Task: estimate the vdW-DF result for CaSc2Rh3 (space group #123).
Answer: mean atomic volume 19 Å³/atom

Q: What does DFT (LDA) give for Ni2Te (space group #63)?
A: The mean atomic volume is 16 Å³/atom.

Q: What does DFT (LDA) give for RbCdP (space group #194)?
A: The mean atomic volume is 28 Å³/atom.

Q: What does BEEF-vdW give for Sr4Ga2Al (space group #166)?
A: The mean atomic volume is 35 Å³/atom.

Task: estimate the DFT-PBEsol result for Mn2N (space group Pnnm).
Answer: mean atomic volume 9 Å³/atom

Q: What does DFT (r2SCAN) give for CaLaPdAg (space group Amm2)?
A: The mean atomic volume is 26 Å³/atom.

Task: estimate the hybrid DFT (HSE06) result for Cr2AlB (space group #194) (uniaxial [11-20] strain of -0.8%).
Answer: mean atomic volume 11 Å³/atom

Q: What does LAK give for MgGa2 (space group #191)?
A: The mean atomic volume is 19 Å³/atom.
In experiments on MgGa2 (P63/mmc), the volume is 19.01 Å³/atom (diffraction).

Task: estimate the rVV10 result for SbAsTe2Se (space group #8).
Answer: mean atomic volume 31 Å³/atom

Q: What does DFT (r2SCAN) give for AuCd5 (space group P-62m)?
A: The mean atomic volume is 20 Å³/atom.

Task: estimate the HISS+SOC result for stannite Cu2CdSiTe4 (ε_biax = +1% in the (110) plane).
Answer: mean atomic volume 28 Å³/atom

Q: What does optB88-vdW give for TaMoIrPt (space group #47)?
A: The mean atomic volume is 16 Å³/atom.